LDA run on Mo2WTa3 in P4/mmm finished: DOS within ~0.2 eV of EF = 0.607 states/eV per atom
r²SCAN+SOC run on Ta2Zr4C3 in P3m1 finished: formation enthalpy = -0.67 eV atom⁻¹
PET-MAD-S 1.6 (machine-learned potential) run on ZnTiF6 in Fm-3m, -3% biaxial strain in the (001) plane finished: E_strain = 21.29 meV/atom, average in-plane stress (tensile positive) = -8.553 GPa
PBEsol run on KHSe in R3m (remark: without LO-TO splitting) finished: ω_max(Γ) = 2255 1/cm
r²SCAN+SOC run on SnAlAgS4 in I-4 finished: formation enthalpy = -0.73 eV atom⁻¹
PBEsol run on RuB2-type osmium diboride, P = 1.5 GPa finished: volume = 9.0 Å3/atom; vs lab value: OsB2 (Pmmn) at ambient pressure: volume 9.18 Å³/atom (diffraction)
PET-MAD-S 1.6 (machine-learned potential) run on ZnBe3S3Te in R3m finished: VRH shear modulus G = 48.90 GPa, polycrystalline Young's modulus (Hill) = 121.3 GPa, C11 = 154.4 GPa, C12 = 47.76 GPa, C13 = 34.25 GPa, C33 = 159.2 GPa
MACE-MPA-0 (machine-learned potential) run on In6Cu3Hf2La in C2/m finished: volume = 21.1 Å3/atom
r2SCAN run on ordered Mg0.25Cd0.5Hg0.25S in I-42m finished: calculated bandgap energy = 1.61 eV
LDA run on 1T-VSe2 in P-3m1, +3% shear strain between [1-100] and [11-20] (remark: doubtful) finished: E_strain = 3.336 meV/atom, shear stress = 1.917 GPa
PBEsol run on Ag2HgGeTe4 in I-42m finished: lowest zone-center optical phonon frequency (negative if imaginary) = 23.07 1/cm
PBEsol run on Sc3CdO in Pm-3m finished: DOS within ~0.2 eV of EF = 0.442 states/eV per atom, VRH shear modulus G = 77.99 GPa, polycrystalline Young's modulus (Hill) = 188.2 GPa, C11 = 205.3 GPa, C12 = 57.78 GPa, C44 = 80.96 GPa
r2SCAN run on ordered Zn0.25Hg0.75S in Amm2 finished: crystal density = 6.804 g cm⁻³, average nearest-neighbor distance ⟨dNN⟩ = 2.452 Å, lattice parameter along the a axis = 4.073 Å, lattice parameter b = 8.197 Å, c lattice constant = 11.63 Å, average distance from the S site to its 4 nearest neighbors = 2.511 Å
PBEsol run on Pd2Au5Ni in C222 finished: B0 = 187 GPa
PBEsol+DMFT run on MoP2 (molybdenum diphosphide) in C2/m, (001) biaxial strain, ε = -3% finished: calculated bandgap energy = 0.00 eV; vs lab value: unstrained MoP2 (orthorhombic Cmc21): band gap 0 eV (metallic, no gap)
HSE06 run on Ge3Si4 in R-3m finished: calculated bandgap energy = 1.08 eV